Calculated properties

V2SrO6 (C2/m, No. 12)
functional: r2SCAN
mean atomic volume: 13.1 A^3/atom
experiment: V2SrO6 (Pnma): volume = 12.49 Å³/atom (diffraction)

BiSrCs (P4/nmm, No. 129), In incorporated on the Sr sublattice, 1-in-8 replacement
functional: r2SCAN
remark: doubtful: the moment doesn't fit the electron count, so bands are partly filled on this k-mesh
net magnetic moment of the simulation cell (spin only): 0.500 Bohr magnetons
max. atomic spin moment m_s: 0.054 Bohr magnetons

Pd3Ir (I4/mmm, No. 139), neutral Ir antisite on the Pd site (site 1 of 2), 32-atom supercell, Ir-rich conditions
functional: HSE06
remark: doubtful: it includes the strain energy of another functional's geometry
energy of formation: 0.36 eV

HgSbP (P3m1), S substituting for Sb, 1 in 9
functional: MS0
DOS near E_F (about ±0.4 eV): 0.318 states/eV per atom

W2Ta2S3Se5 (P3m1, No. 156)
functional: rVV10
DOS near E_F (about ±0.4 eV): 0.359 states/eV per atom

TiZr2NaF11 (C2/m, No. 12), neutral vacancy on the F sublattice (site 2 of 5), 30-atom supercell, elemental reference states
functional: r2SCAN
energy of formation: 6.21 eV

CrKSeTe (R3m, No. 160), neutral H interstitial, simulation box of 28 atoms
functional: r2SCAN
net magnetic moment of the simulation cell (spin only): 20 Bohr magnetons
max. atomic spin moment m_s: 3.205 Bohr magnetons

ZnMg2O3 (P-3m1, No. 164), neutral vacancy on the Zn sublattice, 24-atom supercell, elemental reference states
functional: r2SCAN
energy of formation: 5.98 eV

RuPS (P21/c, No. 14)
functional: PBEsol
minimum interatomic distance: 2.238 Å

Ni5CuTe8 (I-4m2, No. 119), neutral N interstitial, simulation box of 28 atoms
functional: AM05
DOS near E_F (about ±0.4 eV): 0.588 states/eV per atom

Pd2Eu5 (C2/c, No. 15)
functional: PET-OMat-S (machine-learned potential)
Hill shear modulus: 13.53 GPa
VRH Young's modulus: 34.87 GPa
Poisson's ratio (Voigt–Reuss–Hill average): 0.289
longitudinal sound velocity v_l (polycrystalline): 2.532 km/s
S-wave velocity of the polycrystalline material: 1.380 km/s
Debye temperature from elastic constants: 143.6 K

RhPtPd2Ga2 (Pmc21), (110) surface, 3.6 Å film
functional: r²SCAN+SOC
DOS near E_F (about ±0.2 eV): 0.766 states/eV per atom

Ca4LaY3Te8 (R-3m), Br substituting for Te (next to 3 Ca, 1 La and 2 Y), 1 in 16
functional: PBEsol
substitution energy: 0.43 eV

PtSn3S4Se4 (Pm, No. 6)
functional: r²SCAN+D3(BJ)
length of lattice vector a: 6.416 Å
lattice constant b: 3.714 Å
c-axis lattice parameter: 11.95 Å

FeTi2 (I4/mmm, No. 139)
functional: r2SCAN
DOS near E_F (about ±0.2 eV): 1.066 states/eV per atom
average Fermi velocity: 2.599 10⁵ m/s

Sc3Zr (P-6m2)
functional: PBEsol
mean atomic volume: 23.3 A^3/atom

Ni2Co6PtIr (Pm, No. 6)
functional: r2SCAN
formation energy: 0.04 eV atom⁻¹

Ag3Br2Cl2 (P-1, No. 2), (100) face, 7.8 Å thick film
functional: r²SCAN+SOC
remark: doubtful: it includes the strain energy of another functional's geometry
surface energy γ: 0.24 J/m^2

Ti5HfC3 (C2/m, No. 12)
functional: r²SCAN+SOC
DOS near E_F (about ±0.4 eV): 0.604 states/eV per atom

Sc4SnC2Se (P-6m2), neutral Sc vacancy (site 2 of 2), 32-atom cell, from the pure elements
functional: PET-OMat-S (machine-learned potential)
energy of formation: 5.37 eV

Pt4S3Se5, N substituting for Se (site 4 of 5) in a sheet, 6.67% N
functional: PBEsol
DOS near E_F (about ±0.4 eV): 0.095 states/eV per atom

Cu3Au2Pt2 (P-1, No. 2), Zn incorporated on the Au sublattice, 1-in-8 replacement
functional: HSE06
substitution energy: -0.90 eV

ordered CdS0.5Se0.5 (Cm, No. 8), neutral vacancy on the Cd sublattice (site 3 of 4), 32-atom supercell, elemental reference states
functional: r²SCAN+SOC
remark: doubtful: it includes the strain energy of another functional's geometry
energy of formation: 4.13 eV

InZnAg2 (I4/mmm, No. 139), (100) face, 6.2 Å thick film
functional: GAM
work function: 4.02 eV